First-principles data

Measurements on unstrained O2Si (P3221) find a volume of 12.54 Å³/atom (diffraction). According to DFT-PBEsol, O₂Si (P6₃22) ([0001] axis strained uniaxially by +2.4%) has a volume of 16 Å^3/atom.

In the lab, unstrained Ca3GeO (Imma) shows a band gap of 0.8 eV (powder, diffuse reflectance). According to WC, cubic antiperovskite Ca3GeO (Pm-3m) (+1.5% uniaxial strain along [001]) has a theoretical energy gap of 0.0 eV.

According to hybrid DFT (HSE06), FeRu₂Al intermetallic (R3̄m) has a formation energy from the elements of -0.5 eV per atom.

At the DFT-PBEsol level, Mg2ScSn (P4/mmm) (at 2 GPa) shows a lowest ω_opt(Γ) (< 0 if imaginary) of 150.0 1/cm.

According to DFT-PBEsol, Pt4Pd3Al (I4/mmm) has an elastic stiffness constant C33 of 306.8 GPa, an elastic stiffness constant C44 of 95.32 GPa, a Poisson's ratio (Voigt–Reuss–Hill average) of 0.359, a longitudinal wave velocity of the polycrystalline aggregate of 4.596 km/s, a polycrystalline transverse sound velocity of 2.154 km/s and a Debye temperature derived from elastic moduli of 295.5 K.

At the DFT (r2SCAN) level, ZrNi3B (Pm-3m) shows a density of 7.745 g/cm3, a mean distance to the closest neighbouring atom of 2.115 angstrom, an a-axis length of 3.907 angstrom and an avg. NN distance at the Ni site (2 neighbors) of 1.953 angstrom.

According to r2SCAN+D3(BJ)-ATM, the potassium barium molybdenum oxide K₂BaMo₂O₈ (R3̄m) ([11̄00] axis strained uniaxially by +2%) has a theoretical lowest direct bandgap of 5.022 eV.

According to PBEsol+D3, ordered NaIn₀.₅Ga₀.₅H₂ (Amm2) (+2.4% strain along the [001] axis, no transverse cell relaxation) has a theoretical lowest direct bandgap of 1.036 eV.

At the hybrid DFT (HSE06) level, HfPd intermetallic (Cmcm) shows a lowest ω_opt(Γ) (< 0 if imaginary) of 89.38 1/cm.

According to sX-LDA, NO₂ (P1̄) (4 GPa) has a theoretical lowest direct bandgap of 3.865 eV.

According to TM, BiGaInN (Pm) (remark: doubtful: it includes the strain energy of another functional's geometry) has a formation energy from the elements of 0.0 eV per atom.

At the r2SCAN+SOC level, D022 VPt3 (I4/mmm) (+1.5% uniaxial strain along [110]) shows a theoretical energy gap of 0.0 eV.

At the hybrid DFT (HSE06) level, RuPt₂Al₄ intermetallic (R3̄m) ([0001] axis strained uniaxially by +2%) shows a theoretical energy gap of 0.0 eV.

At the hybrid DFT (HSE06) level, SbTe₂ (C2/m) shows a DOS within ~0.2 eV of E_F of 0.374 states/eV per atom.

In the lab, BLi3N2 (P42/mnm) at ambient pressure shows a volume of 9.45 Å³/atom (diffraction). At the hybrid DFT (HSE06) level, alpha-BLi₃N₂ (10 GPa) shows a volume of 8 Å^3/atom.

According to DFT (r2SCAN), the lanthanum gold germanide LaAu₂Ge₂ (I4/mmm) has a lowest ω_opt(Γ) (< 0 if imaginary) of 15.46 1/cm.

At the DFT (r2SCAN) level, ordered Sr₀.₂₅Ca₀.₇₅Se₂ (P2) (remark: doubtful) shows a m_h* (harmonic average over directions) of 0.913 m0.

At the DFT (r2SCAN) level, MgTiCu₂Ga₂ intermetallic (P3̄m1) (at the lattice parameters of MgScCu₂Ga₂) shows a (ρλ)_c of 14.84 10⁻¹⁶ Ω m².

According to PET-OMAD-S (machine-learned potential), Rh₅Pt intermetallic (P4/mmm) has a formation energy from the elements of 0.0 eV per atom.

Measurements on GeMg2O4 (Fd-3m) find a volume of 10.01 Å³/atom (diffraction). At the MACE-MPA-0+D3(BJ) (machine-learned potential) level, GeMg₂O₄ (Cmc2₁) shows a volume of 9 Å^3/atom.

When N2OSi2 (Cmc21) is measured, a = 8.843, b = 5.473, c = 4.835 Å (on the paper's own axes). When unstrained N2OSi2 (sinoite, Cmc21) is measured, the density is 2.84 g/cm³ (calculated from X-ray cell). At the DFT (r2SCAN) level, N₂OSi₂ (Cmc2₁) (-1.5% (010) biaxial strain) shows an a-axis length of 8.752 angstrom, a unit-cell edge length b of 5.537 angstrom, a unit cell dimension c of 4.783 angstrom, a density of 2.871 g/cm3, a mean distance to the closest neighbouring atom of 1.655 angstrom and a minimum distance from Si to its nearest neighbors of 1.618 angstrom.

According to TASK, ordered SnSe₁.₅S₀.₅ (C2) has an electron effective mass m* of 0.50 m0.

According to DFT (LDA), FeSi (Pm-3m) (+3% biaxial strain in the (001) plane) has a lowest ω_opt(Γ) (< 0 if imaginary) of 296.2 1/cm.

At the optB88-vdW level, the lithium tin lead bromide Li₂SnPbBr₆ (Pm) shows a m_h* (harmonic average over directions) of 1.974 m0 and an enthalpy of mixing ΔH_mix from the P21/m end members LiSnBr₃ and LiPbBr₃ of 0.189 meV/atom.

According to LAK, the magnesium silicide Mg₂Si (P4/nmm) has a DOS within ~0.2 eV of E_F of 0.242 states/eV per atom.

At the DFT (r2SCAN) level, B₃P₂Sb (Imm2) (remark: without LO-TO splitting) shows an ω_max(Γ) of 790 1/cm.

Experiment gives AlV3 (Pm-3n) a band gap of 0 eV (A15, a metal, no gap). According to HSE12, A15 AlV₃ has a theoretical energy gap of 0.0 eV.

At the MS0 level, BSiPN4 (R3) shows a formation energy from the elements of -0.9 eV per atom.

According to WC, Al₃AsP₂ (P3m1) ([11̄00] axis strained uniaxially by +0.75%) has a strain energy of 0.430 meV/atom and a stress along the uniaxial loading direction (positive for tension) of 0.876 GPa.

According to r2SCAN+rVV10, ottemannite S₃Sn₂ (-0.5% (001) biaxial strain) has a lowest ω_opt(Γ) (< 0 if imaginary) of 33.58 1/cm.

According to DFT (r2SCAN), ZrPd₃ intermetallic (I4/mmm) has a density of 10.58 g/cm3, a mean distance to the closest neighbouring atom of 2.826 angstrom, an a-axis length of 3.996 angstrom, a unit cell dimension c of 8.072 angstrom and an avg. NN distance at the Zr site (12 neighbors) of 2.835 angstrom.

According to DFT (r2SCAN), ZnCd4In2S8 (I-4m2) has a volume of 25 Å^3/atom.